We ran r²SCAN on O3-NaS2Ti in R-3m, No. 166 and found that its a-axis lattice constant is 3.533 angstrom and its cell parameter along the c axis is 19.96 angstrom. Measurements on it find a = 3.469, c = 20.58 Å (diffraction). We ran r²SCAN on AuLiP2 (010) in C2/m, No. 12 (film 14.5 angstroms in thickness) and found that its work function Φ is 5.0 eV. When O substituting for S (3-fold site) in Bi5S8 in F-43m (1 in 16) is calculated with HSE (remark: doubtful: the cells may differ in a second way, such as a distortion that only some of them made, so their differences needn't come from the stated change), the average DOS within approximately ±0.4 eV of the Fermi level is 0.091 states/eV per atom. When CdPbRb4SnZn in Cm, No. 8 is calculated with HSE, the calculated band gap is 0.6 eV. When CoFe3Ge6Mn6 in P312, No. 149 is calculated with MACE-MPA-0 (machine-learned potential), the formation energy from the elements is -0.1 eV per atom. We ran r2SCAN-L on a neutral missing Te atom (site 2 of 5) in MoSe3Te5W3 in Cm, No. 8 (24-atom supercell, referenced to the pure elements) (remark: doubtful: it includes the strain energy of another functional's geometry) and found that its formation enthalpy is 2.4 eV. We ran r2SCAN+SOC on a neutral missing La atom (site 3 of 5) in La12ScY3 in P4/mmm, No. 123 (32-atom supercell, referenced to the pure elements) (remark: doubtful: it includes the strain energy of another functional's geometry) and found that its formation enthalpy is 1.8 eV. We ran GGA-PBEsol on Bi replacing Te (next to 6 Sn) in Ge2S3Sn4Te3 in Pm, No. 6 (1 of 6 replaced) and found that its ΔE_sub is 1.0 eV. We ran r2SCAN+D3(BJ)-ATM on As2KORbSc2 (100) in I4mm, No. 107 (film 6.5 angstroms in thickness) and found that its work function Φ is 3.0 eV. We ran rMS-RPBEl on a (11-20)-oriented slab of BiHfSbZr (thickness: approx. 10 Å) and found that its calculated band gap is 0.0 eV. When Al5NbNiRu5 in I-4m2, No. 119 is calculated with GGA-PBEsol, the average DOS within approximately ±0.4 eV of the Fermi level is 0.471 states/eV per atom. When NbMn8Ru3 in P3m1 is calculated with r²SCAN, the average DOS within approximately ±0.4 eV of the Fermi level is 1.063 states/eV per atom. When S replacing Cl (next to 1 Mg and 2 Mn) in a sheet of Cl6Mg2Mn (1 of 18 replaced) is calculated with r²SCAN (remark: doubtful), the VBM depth below vacuum is 6.3 eV. We ran MACE-MPA-0 (machine-learned potential) on a neutral Ge vacancy (4-fold site) in LaIr2Ge2 in P4/nmm (30-atom cell, from the pure elements) and found that its formation enthalpy is 1.9 eV. We ran r²SCAN on the (100) surface of Mg2LaPd2 in I4/mmm (6.2 Å film) and found that its work function Φ is 3.6 eV. We ran r²SCAN on a neutral Sn vacancy in FeCoSn4 in I422 (24-atom cell) and found that its avg. 1NN radial relaxation around the defect (+ outward, − inward) is -0.029 angstrom and its maximum atomic displacement in the host lattice is 0.232 angstrom.